First-principles data

At the DFT-PBEsol level, hexagonal Ni₂Ge [No. 194] (at 6 GPa) shows a density of states within about 0.2 eV of the Fermi energy of 0.577 states/eV per atom.
At the TPSS level, trigonal Ti₂NbMoN₄ [No. 156] (+1% uniaxial strain along [1-100], other dimensions held) shows a density of states within about 0.2 eV of the Fermi energy of 0.654 states/eV per atom.
According to DFT-PBE, orthorhombic Zn₃Pt₃Si₂ [No. 47] (at 4 GPa) has a density of states within about 0.2 eV of the Fermi energy of 0.289 states/eV per atom.
According to vdW-DF-cx, rock-salt LaAs [Fm-3m] (+4.5% biaxial strain in the (001) plane) (remark: doubtful) has a density of states within about 0.2 eV of the Fermi energy of 0.098 states/eV per atom.
At the optB88-vdW level, monoclinic Au₃Ag₂In₂Sn₃ [No. 6] (at 1.5 GPa) shows a density of states within about 0.2 eV of the Fermi energy of 0.378 states/eV per atom.
According to r2SCAN+D3(BJ), Na [Im-3m] has a density of states within about 0.2 eV of the Fermi energy of 0.428 states/eV per atom and an average band velocity magnitude at E_F of 11.24 10⁵ m/s.
According to DFT-PBEsol, hexagonal MnCoGe [No. 194] (+2% biaxial strain in the (0001) plane, other dimensions held) has a density of states within about 0.2 eV of the Fermi energy of 0.773 states/eV per atom, a spin polarization around the Fermi energy of -7.11 %, a largest atomic spin magnetic moment of 2.628 Bohr magnetons, a strain energy of 13.77 meV atom⁻¹ and an average in-plane stress (σ_xx + σ_yy)/2 (tensile > 0) of 9.238 GPa. Experimentally, MnCoGe (hexagonal Ni2In-type, P63/mmc) has an ordered moment of 2.4 μB (for Mn, NMR).
According to DFT-PBEsol, hexagonal HfRuP has a density of states within about 0.2 eV of the Fermi energy of 0.594 states/eV per atom.
According to WC, hexagonal ordered W₀.₅Mo₀.₅Co₃ [No. 187] has a density of states within about 0.2 eV of the Fermi energy of 0.890 states/eV per atom, a spin polarization around the Fermi energy of -1.78 % and a largest atomic spin magnetic moment of 0.249 Bohr magnetons.
At the DFT-PBE level, orthorhombic Nb₄CN₃ [No. 65] (+3% shear strain between [001] and [100]) shows a density of states within about 0.2 eV of the Fermi energy of 0.413 states/eV per atom, a strain energy of 6.909 meV atom⁻¹ and a σ_shear of 6.655 GPa.
According to DFT-PBEsol, tetragonal Sr₂RuNbO₆ [No. 87] has a density of states within about 0.2 eV of the Fermi energy of 0.332 states/eV per atom, a spin polarization around the Fermi energy of -70.61 % and a largest atomic spin magnetic moment of 0.749 Bohr magnetons.
At the DFT-PBEsol level, orthorhombic W₂Mo [No. 69] shows a density of states within about 0.2 eV of the Fermi energy of 0.522 states/eV per atom.